Computed values

We ran vdW-DF2 on 1T-HfSe2 in P-3m1 (+0.5% biaxial strain in the (0001) plane) (remark: without LO-TO splitting) and found that its highest phonon wavenumber at q = 0 (without LO–TO splitting) is 194 cm⁻¹. When orthorhombic Ag2 Mg1 in Cmcm, No. 63 (at 12 GPa) is calculated with DFT-PBEsol (remark: without LO-TO splitting), the highest phonon wavenumber at q = 0 (without LO–TO splitting) is 317 cm⁻¹. When LiGaMo2O8 in P-1 is calculated with DFT-PBEsol (remark: without LO-TO splitting), the highest phonon wavenumber at q = 0 (without LO–TO splitting) is 975 cm⁻¹. Measurements on Si0.5Ge0.5 (diamond-type random alloy, Fd-3m) find a highest zone-centre phonon of 490 cm⁻¹ (film, 300 K, Raman scattering). When hexagonal Ge1 Si1 in P63/mmc, No. 194 (+2.4% uniaxial strain along [11-20]) is calculated with DFT-PBEsol (remark: without LO-TO splitting), the highest phonon wavenumber at q = 0 (without LO–TO splitting) is 470 cm⁻¹. We ran DFT (LDA) on orthorhombic Mo1 Ti1 in Cmmm, No. 65 (+3% uniaxial strain along [001]) (remark: without LO-TO splitting) and found that its highest phonon wavenumber at q = 0 (without LO–TO splitting) is 239 cm⁻¹. When tetragonal Al2 Bi1 O6 Sc1 in P4/mmm, No. 123 is calculated with MACE-MPA-0 (machine-learned potential) (remark: without LO-TO splitting), the highest phonon wavenumber at q = 0 (without LO–TO splitting) is 765 cm⁻¹. We ran PET-MAD-S 1.6 (machine-learned potential) on tetragonal Ga1 Pb4 in I4/mmm, No. 139 (remark: without LO-TO splitting) and found that its highest phonon wavenumber at q = 0 (without LO–TO splitting) is 108 cm⁻¹. When trigonal Hf1 S1 Te1 in P3m1, No. 156 is calculated with optB88-vdW (remark: without LO-TO splitting), the highest phonon wavenumber at q = 0 (without LO–TO splitting) is 272 cm⁻¹.